1. SrAgO2 (space group Cmmm): MACE-MPA-0 (machine-learned potential) K_0 79 GPa
2. Fe2As2O7 (space group C2/m): PET-OMat-S (machine-learned potential) (remark: doubtful: it relaxed to a cell whose proportions differ from the given one's by over 8%) K_0 105 GPa
3. Si2CGe (space group P-4m2), ε_[100] = -0.5%, uniaxial: r2SCAN (remark: doubtful: the gap is so narrow that the bands may be crossed or inverted) computed minimum direct energy gap 0.048 eV
4. YOF (space group P21/c): PET-OMat-S (machine-learned potential) volume 14.4 Å³ per atom; vs experiment: YOF (R-3m): volume 13.10 Å³/atom (diffraction)
5. Sr4MgO5 (space group I4/mmm): PBEsol (remark: without LO-TO splitting) highest Γ-point phonon frequency 607 cm⁻¹
6. RbMgP3O6 (space group R3): MACE-MPA-0 (machine-learned potential) (remark: without LO-TO splitting) highest Γ-point phonon frequency 995 cm⁻¹
7. NbW4VC6 (space group P-6m2): PBEsol elastic stiffness constant C33 893.7 GPa, elastic stiffness constant C44 214.9 GPa, Poisson's ratio (Hill) 0.243, polycrystalline P-wave velocity 7.203 km s⁻¹, v_t (polycrystal) 4.197 km s⁻¹, θ_D from the mean sound velocity 637.9 K
8. ZrHf2CN2 (space group Imm2): PBEsol N(E) within ~0.2 eV of E_F 0.265 states/eV per atom, polycrystalline shear modulus in the Voigt-Reuss-Hill approximation 182.4 GPa, polycrystalline Young's modulus (Hill) 445.5 GPa, isotropically averaged Drude plasma energy 7.074 eV, ρ_0λ averaged over transport directions 9.194 10⁻¹⁶ Ω m², Poisson's ratio (Hill) 0.221
9. InAl2As3 (space group I-4m2): r2SCAN volume 24.6 Å³ per atom
10. HfZrZn (space group P63/mmc): HSE06 K_0 103 GPa
11. MgCdS2 (space group Cm): PBEsol orientationally averaged electronic relative permittivity ε_r,∞ 5.054, long-wavelength refractive index n_∞ averaged over polarisation directions 2.248
12. PrNiSi (space group P4/nmm): HSE06 computed energy band gap 0.00 eV
13. BaLuO6I (space group P312), +3% equibiaxial strain in (0001), other strain components zero: PBEsol half-trace of the in-plane stress tensor (compression negative) 6.980 GPa
14. La2Br4ICl (space group Amm2), at 1 GPa: DD-RSH-CAM+SOC computed minimum direct energy gap 3.975 eV
15. BaMgSnSe4 (space group P4/nbm): PET-OMAD-S+D3(BJ) (machine-learned potential) lowest q = 0 optical phonon frequency ν_opt (minus sign if imaginary) 27.44 cm⁻¹
16. CaMgZn2Cd (space group I-4m2): SG4 lowest q = 0 optical phonon frequency ν_opt (minus sign if imaginary) 97.43 cm⁻¹
17. PbCdSnS3 (space group P3m1), (0001) in-plane biaxial strain of +0.75%: PBEsol volume 23.1 Å³ per atom
18. InAlBi2 (space group I-42d), with the lattice vectors of InGaBi2: PET-MAD-S 1.6 (machine-learned potential) lowest q = 0 optical phonon frequency ν_opt (minus sign if imaginary) 37.96 cm⁻¹
19. FeB-type HfSi, +2.25% shear, axes [010] and [100]: HSE12s computed energy band gap 0.00 eV
20. Rb2K2OBr2 (space group I4/mmm): WC (remark: doubtful: it includes the strain energy of another functional's geometry) formation energy -1.53 eV atom⁻¹
21. HfGeO4 (space group I41/a), +2.4% uniaxial strain along [100], other dimensions held: r2SCAN ε_s 16.7
22. YRu2Cu2C (space group P4/mmm): r2SCAN+SOC N(E) within ~0.2 eV of E_F 0.661 states/eV per atom
23. Hf3ZrTi2Au3Cu3 (space group Cmm2), +2.4% uniaxial strain along [001], other dimensions held: PBEsol (remark: without LO-TO splitting) highest Γ-point phonon frequency 243 cm⁻¹
24. La3In2Ga (space group P-3m1): PBEsol elastic stiffness constant C33 111.7 GPa, elastic stiffness constant C44 20.54 GPa, isotropically averaged Drude plasma energy 3.099 eV, bare in-plane plasma frequency ω_p,ab 3.038 eV, bare c-axis plasma frequency ω_p,c 3.218 eV, ρ_0λ averaged over transport directions 28.60 10⁻¹⁶ Ω m²
25. Cs4TlBr5 (space group I4), +1% equibiaxial strain in (001), other strain components zero: LDA energy relative to the unstrained structure 1.493 meV atom⁻¹, half-trace of the in-plane stress tensor (compression negative) 0.574 GPa
26. Na4AuBr2Cl (space group P2/m): PET-OMAD-S (machine-learned potential) K_0 23 GPa
27. SrPd2Au4 (space group I4/mmm): r2SCAN-L N(E) within ~0.2 eV of E_F 0.344 states/eV per atom
28. YSO (space group Cmce): PBEsol (remark: doubtful) average electron effective mass 0.51 m₀
29. Mg2Si (space group Fm-3m): PBEsol average κ_L at 300 K 11.08 W m⁻¹ K⁻¹, isotropic average of the lattice thermal conductivity tensor at 300 K in the absence of isotopic disorder 11.80 W m⁻¹ K⁻¹; vs experiment: thermal conductivity 7.9 W/(m K) (298 K, lattice part)
30. Sc5YN6 (space group P2/m): rMS-RPBEl (remark: doubtful: the gap is so narrow that the bands may be inverted) average electron effective mass 0.21 m₀
31. CaZrIr2Al (space group I-4m2): PBEsol lowest q = 0 optical phonon frequency ν_opt (minus sign if imaginary) 103.5 cm⁻¹, basal-plane resistivity due to electron-phonon scattering at 300 K 33.45 μΩ·cm, phonon-limited electrical resistivity ρ_c at 300 K 27.33 μΩ·cm, λ_e-ph 0.304, electron MFP at 300 K 6.322 nm
32. Na2InGaSe4 (space group I-42m): LDA volume 27.1 Å³ per atom